Calculated properties

We ran HSE06 on TaCuGe [#139] and found that its energy of formation is -0.25 eV per atom.
When GaAl3As2PSb [Pm] is calculated with HSE06, the energy of formation is -0.47 eV per atom.
We ran PET-OMAD-S (machine-learned potential) on SnBePAs [#24] and found that its energy of formation is -0.19 eV per atom.
When L12 Pt3Al is calculated with r2SCAN, the energy of formation is -0.72 eV per atom. Experimentally, Pt3Al (P4/mbm) has a formation enthalpy of -280 kJ/mol (quoted from the de Boer 1988 and Pretorius 1991 compilations).
When InGaSn2 [P4/mmm] is calculated with LDA (remark: doubtful: it relaxed to a cell whose proportions differ from the given one's by over 8%), the energy of formation is 0.03 eV per atom.
We ran MS1 on Mg2Cd4SeSTe4 [C2] and found that its energy of formation is -0.55 eV per atom.
When spinel Ga2ZnO4 [#227] is calculated with r2SCAN, the energy of formation is -2.01 eV per atom.
We ran r2SCAN on MoPbSe4 [#88] and found that its energy of formation is -0.35 eV per atom.
We ran PET-OMat-S (machine-learned potential) on Zn2IrCd [#119] and found that its energy of formation is -0.06 eV per atom.
We ran HSE06 on TiMnAu4 [C2/m] and found that its energy of formation is -0.39 eV per atom.
We ran AM05 on Ru4CrMn3 [#229] and found that its energy of formation is 0.13 eV per atom.
When ordered CsYMg0.5Cd0.5Se3 [#38] is calculated with PET-MAD-S 1.6 (machine-learned potential), the energy of formation is -1.74 eV per atom.